Computed values

rhombohedral aluminum trichloride (AlCl3) (#167); r2SCAN; volume 20.4 Å³ per atom [expt.: AlCl3 (C2/m): volume = 22.09 Å³/atom (diffraction)]
tetragonal silicon ditelluride (SiTe2) (#122), -1.6% uniaxial deformation along [001]; PBEsol; volume 32.4 Å³ per atom
chalcopyrite ZnSiP2 (I-42d), +1.6% uniaxial strain along [100]; PET-OMat-S (machine-learned potential); volume 19.4 Å³ per atom
MoAlB MAB phase; LDA; volume 11.3 Å³ per atom [expt.: volume = 11.61 Å³/atom (diffraction)]
orthorhombic B4P3N (#44); LDA; volume 14.0 Å³ per atom
monoclinic Cs2SrPb2Se4 (#12), -1.5% (001) biaxial strain; r2SCAN+rVV10; volume 35.1 Å³ per atom
tetragonal Mn2Ni3Ag (#123); PET-OMat-S (machine-learned potential); volume 12.8 Å³ per atom
tetragonal Co2HfSi2 (#139); TM; volume 13.0 Å³ per atom